DFT results

TiGeO4 (Cmmm, no. 65)
functional: rigid-ion Morse (force field)
mean atomic volume: 9.9 Å³/atom

RhMgKH6 (F-43m, no. 216)
functional: r2SCAN meta-GGA
mean atomic volume: 10.4 Å³/atom

ZnK2MgH2F4 (I4/mmm, no. 139)
functional: HSE06 hybrid DFT
mean atomic volume: 13.4 Å³/atom

Zn5BeS6 (P3m1, no. 156)
functional: HSE06 hybrid DFT
mean atomic volume: 19.0 Å³/atom

Ga4AlAs3N2 (C2), at 4 GPa
functional: HSE06 hybrid DFT
mean atomic volume: 16.6 Å³/atom

Pd2Ti (I4/mmm, no. 139), -2% uniaxial strain along [001]
functional: MEAM (force field)
mean atomic volume: 15.1 Å³/atom

Al2Ga3P2Sb3 (R3m, no. 160)
functional: r2SCAN+SOC
mean atomic volume: 25.3 Å³/atom

Al3Ga5Sb7As (Pm, no. 6)
functional: r2SCAN meta-GGA
mean atomic volume: 28.3 Å³/atom

InRh2Mg (Fm-3m, no. 225)
functional: GGA-PBEsol
mean atomic volume: 15.4 Å³/atom

Zn3Ag2 (R-3m, no. 166)
functional: HSE06 hybrid DFT
mean atomic volume: 15.8 Å³/atom

TiRu2AgAl2 (Cmmm)
functional: PET-OMat-S (machine-learned potential)
mean atomic volume: 14.6 Å³/atom

HfCoNiSi3 (R3m), +1% biaxial strain in the (0001) plane
functional: HSE06 hybrid DFT
mean atomic volume: 14.5 Å³/atom

SnSi4Ge2C (Pm, no. 6)
functional: GGA-PBEsol
mean atomic volume: 19.3 Å³/atom

Li2KSeCl (I4mm, no. 107)
functional: PET-OMAD-S (machine-learned potential)
mean atomic volume: 22.6 Å³/atom

Hf2SrBa2O7 (I4/mmm, no. 139)
functional: PET-MAD-S 1.6 (machine-learned potential)
mean atomic volume: 15.5 Å³/atom

PdRb2F6 (Fm-3m, no. 225)
functional: SevenNet-l3i5+D3(BJ) (machine-learned potential)
mean atomic volume: 17.6 Å³/atom
experiment: volume = 17.48 Å³/atom (diffraction)